crystal; space group; case; method; remark; result; expt.
rhombohedral RhKTe2; R3m; -; MS0; -; "calculated widest gap near the Fermi level 0.691 eV; calculated gap between filled and empty levels 0.691 eV"; -
monoclinic Al8PAs5Sb2; Cm; neutral vacancy on the Al sublattice (site 1 of 8), 32-atom cell; v2-sregTM; doubtful: the moment doesn't fit the electron count, so bands are partly filled on this k-mesh; "calculated widest gap near the Fermi level 0.729 eV; calculated gap between filled and empty levels 0.000 eV"; -
KTaN2; I-42d; -; RS-DDH; -; "calculated widest gap near the Fermi level 4.036 eV; calculated gap between filled and empty levels 4.036 eV"; KTaN2 (Pbca): band gap = 2.5 eV (powder, diffuse reflectance)
rhombohedral CdMgSeTe; R3m; substitutional Hg impurity at the Cd site, 1 in 16; HSE06; -; "calculated widest gap near the Fermi level 1.756 eV; calculated gap between filled and empty levels 1.756 eV"; -
tetragonal perovskite strontium hafnium oxide; -; -; optPBE-vdW; -; "calculated widest gap near the Fermi level 4.128 eV; calculated gap between filled and empty levels 4.128 eV"; SrHfO3 (cubic perovskite, Pm-3m): band gap = 6.1 eV
monoclinic CdV2Cl6; C2/m; substitutional Ti impurity at the vanadium site, 1 in 6; DD-r²SCANH; not the ground state; "calculated widest gap near the Fermi level 3.201 eV; calculated gap between filled and empty levels 3.201 eV; net spin moment of the cell 15 μB; largest spin moment on one atom 2.695 μB"; -
triclinic Cu2MgP2O8; P1; neutral P antisite on the Cu site (site 2 of 2), 26-atom cell; r²SCANh; doubtful; calculated widest gap near the Fermi level 2.155 eV; -
monoclinic PdK2Se2; C2/m; substitutional I impurity at the Se site, 1 in 14; r2SCAN; -; "calculated widest gap near the Fermi level 0.883 eV; calculated gap between filled and empty levels 0.000 eV"; -
LiLa2FeO6; R-3; Hf substituting for La, 1 in 8; r2SCAN; not the ground state; "calculated widest gap near the Fermi level 0.983 eV; calculated gap between filled and empty levels 0.099 eV"; -
monoclinic Sn2Hf2S7Se; Pm; neutral Se antisite on the Sn site (next to 6 S), 24-atom cell; HSE06+D3(BJ); -; "calculated widest gap near the Fermi level 0.942 eV; calculated gap between filled and empty levels 0.942 eV"; -
monoclinic AgMgKS2; P2/c; neutral interstitial Xe atom, 40-atom cell; r2SCAN; -; "calculated widest gap near the Fermi level 2.738 eV; calculated gap between filled and empty levels 2.738 eV"; -
MgCd2Se2Te; P3m1; neutral Se-on-Te antisite, 24-atom cell; r2SCAN; -; "calculated widest gap near the Fermi level 1.028 eV; calculated gap between filled and empty levels 1.028 eV"; -
orthorhombic Zn2Mg5O7; Immm; substitutional Ca impurity at the Mg site (site 1 of 3), 20% Ca; DD-PBE0; -; "calculated widest gap near the Fermi level 5.666 eV; calculated gap between filled and empty levels 5.666 eV"; -
YVO4; I41/amd; As substituting for V, 1 in 8; DD-r²SCANH; -; "calculated widest gap near the Fermi level 5.694 eV; calculated gap between filled and empty levels 5.694 eV"; undoped YVO4 (zircon, I41/amd): band gap = 3.8 eV (single crystal, optical absorption and reflectance)
tetragonal ZnHg2Cd2Te5; I-4m2; -; HSE06; -; "calculated widest gap near the Fermi level 0.839 eV; calculated gap between filled and empty levels 0.839 eV"; -
orthorhombic SiGe; Amm2; neutral vacancy on the Ge sublattice (next to 1 Ge and 3 Si), under +1.5% of biaxial strain in the (10-10) plane, 32-atom cell; HSE06; doubtful: the cell, or its vacuum, may be too small for this result; "calculated widest gap near the Fermi level 0.962 eV; calculated gap between filled and empty levels 0.962 eV"; Si0.5Ge0.5 (alloy, amorphous): optical gap = 1.45 eV (film, hydrogenated a-Si,Ge:H, about 50 at.% Ge, glow discharge, Tauc plot)
monoclinic AlWO4; C2/m; substitutional P impurity at the O site (site 1 of 3), 12.5% P; DD-RSH-CAM; doubtful; calculated widest gap near the Fermi level 1.457 eV; -
tetragonal palladium(II) oxide chloride (Pd2OCl2); I41/amd; neutral vacancy on the Pd sublattice, 30-atom cell; PBE0; doubtful; calculated widest gap near the Fermi level 1.221 eV; -
RbNbCl6; R-3m; Cs substituting for Rb, 25% Cs; revPBE0+SOC; doubtful: it relaxed to a cell whose proportions differ from the given one's by over 8%; "calculated widest gap near the Fermi level 4.210 eV; calculated gap between filled and empty levels 4.210 eV"; -
In6GaP7; Imm2; Cd substituting for In (site 3 of 3), 1 in 12; r²SCAN+SOC; -; "calculated widest gap near the Fermi level 0.976 eV; calculated gap between filled and empty levels 0.000 eV"; -
LiSr2CuO4; P4/mmm; K substituting for Li, 1 in 4; WC; -; "calculated widest gap near the Fermi level 0.261 eV; calculated gap between filled and empty levels 0.258 eV"; -
MgZn2Te3; P21; Ca substituting for Mg, 1 in 4; SG4; -; "calculated widest gap near the Fermi level 1.490 eV; calculated gap between filled and empty levels 1.490 eV"; -
In3GaP2As2; R3m; -; mBEEF; -; "calculated widest gap near the Fermi level 0.327 eV; calculated gap between filled and empty levels 0.327 eV"; -
tetragonal CoRb5TeO2; P4/mmm; neutral vacancy on the Rb sublattice (10-fold site), 36-atom cell; DD-r²SCANH; doubtful: the cell's symmetry or starting geometry may have kept it from a lower structure; "calculated widest gap near the Fermi level 0.972 eV; largest spin moment on one atom 2.252 μB"; -